crystal, space group, experimental value, method, remark, result
Cu3O4, "P4/mnc, No. 128", -, r2SCAN+U, -, maximum atomic magnetic moment μ_max 0.58 Bohr magnetons; spontaneous magnetization 0.00 T; magnetic energy difference ΔE = E_other − EFM (lowest-energy other order) -30 meV per magnetic atom
CoFeAu2O4, "R-3m, No. 166", -, r2SCAN+U, -, maximum atomic magnetic moment μ_max 3.96 Bohr magnetons; spontaneous magnetization 0.00 T; magnetic energy difference ΔE = E_other − EFM (lowest-energy other order) -8 meV per magnetic atom
Tb2CoGeO6, "R-3, No. 148", -, r2SCAN+rVV10, 4f moments left out; the magnetic order is undecided, maximum atomic magnetic moment μ_max 2.54 Bohr magnetons; spontaneous magnetization 0.32 T; magnetic energy difference ΔE = E_other − EFM (lowest-energy other order) -8 meV per magnetic atom
CsPrCoS3, Cmcm, -, r2SCAN+rVV10, 4f moments left out, maximum atomic magnetic moment μ_max 2.29 Bohr magnetons; spontaneous magnetization 0.00 T; magnetic energy difference ΔE = E_other − EFM (lowest-energy other order) -34 meV per magnetic atom
RbCrTiV2O8, "Cm, No. 8", -, r2SCAN+U, -, maximum atomic magnetic moment μ_max 2.33 Bohr magnetons; spontaneous magnetization 0.00 T; magnetic energy difference ΔE = E_other − EFM (lowest-energy other order) -13 meV per magnetic atom
ZnNi3O5, "Pbcm, No. 57", -, r2SCAN+U, the magnetic order is undecided, maximum atomic magnetic moment μ_max 1.43 Bohr magnetons; spontaneous magnetization 0.56 T; magnitude of the spin polarization at the Fermi level 100 %; magnetic energy difference ΔE = E_other − EFM (lowest-energy other order) 0.0 meV per magnetic atom
CoMnIn2O6, R3, -, r2SCAN+U, -, maximum atomic magnetic moment μ_max 2.79 Bohr magnetons; spontaneous magnetization 0.63 T; magnetic energy difference ΔE = E_other − EFM (lowest-energy other order) 6.1 meV per magnetic atom
Fe2Pt2O7, "C2/c, No. 15", -, r2SCAN+U, -, maximum atomic magnetic moment μ_max 3.83 Bohr magnetons; spontaneous magnetization 0.00 T; magnetic energy difference ΔE = E_other − EFM (lowest-energy other order) -56 meV per magnetic atom
TiCoB, Cmcm, -, r2SCAN meta-GGA, -, maximum atomic magnetic moment μ_max 1.80 Bohr magnetons; spontaneous magnetization 0.59 T; magnitude of the spin polarization at the Fermi level 8 %; magnetic energy difference ΔE = E_other − EFM (lowest-energy other order) 6.7 meV per magnetic atom
Cr3Co2CP, "Fd-3m, No. 227", -, r2SCAN meta-GGA, -, maximum atomic magnetic moment μ_max 1.96 Bohr magnetons; spontaneous magnetization 0.08 T; magnitude of the spin polarization at the Fermi level 85 %; magnetic energy difference ΔE = E_other − EFM (lowest-energy other order) -43 meV per magnetic atom
ReIrBe2, Fm-3m, -, r2SCAN meta-GGA, -, maximum atomic magnetic moment μ_max 1.15 Bohr magnetons; spontaneous magnetization 0.51 T; magnitude of the spin polarization at the Fermi level 18 %; magnetic energy difference ΔE = E_other − EFM (lowest-energy other order) 4 meV per magnetic atom
SrRuO3, "C2/c, No. 15", "SrRuO3 (Pnma): ordered moment = 1.4 μB (for Ru, at a low temperature, by neutron diffraction, on a powder); SrRuO3 (orthorhombic perovskite, Pnma): saturation magnetisation = 0.201 T (low-temperature value)", r2SCAN meta-GGA, -, maximum atomic magnetic moment μ_max 1.18 Bohr magnetons; spontaneous magnetization 0.37 T; magnitude of the spin polarization at the Fermi level 100 %; magnetic energy difference ΔE = E_other − EFM (lowest-energy other order) 23 meV per magnetic atom
NiPt6I14, "Cmce, No. 64", -, r2SCAN meta-GGA, -, maximum atomic magnetic moment μ_max 1.30 Bohr magnetons; spontaneous magnetization 0.00 T; magnetic energy difference ΔE = E_other − EFM (lowest-energy other order) -11 meV per magnetic atom
Ti2MnNi3Sb3, Imm2, -, r2SCAN meta-GGA, -, maximum atomic magnetic moment μ_max 4.08 Bohr magnetons; spontaneous magnetization 0.37 T; magnitude of the spin polarization at the Fermi level 13 %; magnetic energy difference ΔE = E_other − EFM (lowest-energy other order) 5 meV per magnetic atom
FeNbO4, "P212121, No. 19", -, r2SCAN+U, -, maximum atomic magnetic moment μ_max 3.90 Bohr magnetons; spontaneous magnetization 0.00 T; magnetic energy difference ΔE = E_other − EFM (lowest-energy other order) -127.1 meV per magnetic atom
HfTi2Nb4Mo, "R3m, No. 160", -, r2SCAN meta-GGA, the magnetic order is undecided, maximum atomic magnetic moment μ_max 0.53 Bohr magnetons; spontaneous magnetization 0.00 T; magnitude of the spin polarization at the Fermi level 0.00 %; magnetic energy difference ΔE = E_other − EFM (lowest-energy other order) -3 meV per magnetic atom